Computed values

| Crystal | Symmetry | Case | Functional | Remark | Result | expt. |
|---|---|---|---|---|---|---|
| C6H14O5 | C2 | at 3 GPa | optB88-vdW | - | computed minimum direct band gap 6.447 eV | - |
| GaBiO3 | R-3c | - | SevenNet-l3i5 (machine-learned potential) | without LO-TO splitting | highest optical phonon frequency at Γ 645 cm^-1 | - |
| AuYO2 | P63/mmc | [11-20] axis strained uniaxially by +3% | PBEsol | - | static relative permittivity 12 | - |
| SnHf3Cd4O12 | P-1 | +3% [001] uniaxial strain, lateral dimensions fixed | PBEsol | - | computed minimum direct band gap 1.969 eV | - |
| Al2PtNi | P4/mmm | - | PBEsol | - | DOS within ~0.2 eV of EF 0.415 states/eV per atom; mean carrier speed at the Fermi energy 6.587 10⁵ m/s | - |
| Al6CuAg3 | P3m1 | - | MACE-MPA-0 (machine-learned potential) | - | cell volume per atom 17 Å³/atom | - |
| Mg2PbH6 | P-31m | - | PBEsol | - | wavenumber of the lowest-lying optical phonon at the Brillouin zone centre (negative if imaginary) 76.65 cm^-1 | - |
| LuCl3 | Pmmn | - | HSE06+D3 | - | density 4.107 g/cm³; ⟨dNN⟩ 2.612 angstrom; a-axis length 3.517 angstrom; unit cell dimension b 6.976 angstrom; c lattice constant 9.271 angstrom; average nearest-neighbor distance at the 6-coordinate Lu site 2.614 angstrom | LuCl3 (C2/m): density 4 g/cm³ |
| ordered In0.375Ga0.625P0.875Sb0.125 | Pm | - | LAK | doubtful: the gap is so narrow that the bands may be inverted | electron band mass 0.13 m_0 | - |
| NaCs2NF6 | Fm-3m | pressure: 9 GPa | r2SCAN+D4+SOC | doubtful | direction-averaged hole mass mh (harmonic mean) 6.483 m_0 | - |
| Co4WNb5 | P4/mmm | - | LDA | - | DOS within ~0.2 eV of EF 1.117 states/eV per atom | - |
| wurtzite BeO | P63mc | -2.4% uniaxial strain along [1-100] | Tersoff (force field) | - | cell volume per atom 7 Å³/atom | unstrained BeO (P63mc): volume 6.90 Å³/atom (diffraction) |
| Ca4Mg2As2BiSb | Cm | [001] axis strained uniaxially by +0.5% | HSE06 | - | computed band gap 1.6 eV | - |
| InAuPdZr | F-43m | - | r2SCAN-L | - | cell volume per atom 19 Å³/atom | - |
| Ir2Ti | Cmmm | - | HSE06 | - | DOS within ~0.2 eV of EF 0.432 states/eV per atom; Voigt–Reuss–Hill shear modulus 152.2 GPa; Young's modulus E in the Hill approximation 390.9 GPa; Voigt-Reuss-Hill Poisson ratio ν_VRH 0.284; longitudinal sound speed in the polycrystalline material 5.498 km s⁻¹; polycrystalline shear wave velocity 3.021 km s⁻¹ | - |
| C2H6Zn | P21/c | - | GW (G0W0 from r2SCAN) | - | computed band gap 6.8 eV | - |